First-principles data

Within r2SCAN, LaBiO2S in P3m1 is found to have an energy of formation of -2.21 eV/atom.
Ba2LaGaO5 in Ima2, No. 46 was studied in r2SCAN, where its density equals 6.39 g/cm³, its energy above competing phases equals -14 meV/atom and its cohesive energy equals 5.74 eV/atom.
CaCd(SeCN)4 in P-1, No. 2 was studied in r2SCAN (remark: without LO-TO splitting), where its top optical phonon equals 2161 cm-1.
Within PBEsol, SrNiAl2Si in I4mm, No. 107 is found to have a logarithmic mean energy of the phonons that couple of 22.9 meV and a product of λ and the phonons' mean square energy of 222 meV².
thorium disilicide in P6/mmm, No. 191 was studied in PBEsol, where its phonon-limited resistivity at 300 K equals 13.1 μΩ cm.
ZrGa2 in Cmmm, No. 65 (compare: structure) was studied in LDA, where its volume in LDA equals 16.82 Å³ per atom and its formation energy in LDA equals -0.634 eV per atom. Experimentally, it has a volume of 17.69 Å³/atom (diffraction).
ThSe in P-6m2 was studied in r2SCAN, where its density equals 9.48 g/cm³, its energy above competing phases equals 75 meV/atom, its cohesive energy equals 5.88 eV/atom and its states at Fermi level equals 0.57 per eV per atom. Experiment gives ThSe (NaCl type, Fm-3m) a density of 10.18 g/cm³ (X-ray density, X-ray diffraction).
Within PBEsol, ScZrCd in I4mm, No. 107 is found to have a phonon-limited resistivity at 300 K along the best direction of 35.46 μΩ cm, a ratio of the highest to the lowest resistivity by direction of 1.43, a phonon-limited resistivity at 77 K by Ziman's formula of 6.53 μΩ cm, a rise of the phonon-limited resistivity with temperature at 300 K of 0.36 % per K, a Drude lifetime of the electrons at 300 K of 13.0 fs and a plasma energy in PBEsol of 3.09 eV.
Within HSE06, GdIrH6 in F-43m, No. 216 is found to have an energy of formation of -0.59 eV/atom.
Within PBEsol, Ca2YbTl2H2 in I4/mmm, No. 139 is found to have a phonon-limited resistivity at 300 K of 20.1 μΩ cm.
Within r2SCAN, Ho2CrO6 in C2/c, No. 15 (remark: 4f levels left out) is found to have a computed band gap of 1.12 eV.
Within r2SCAN, Zr2CN in R-3m, No. 166 is found to have an energy of formation of -1.53 eV/atom.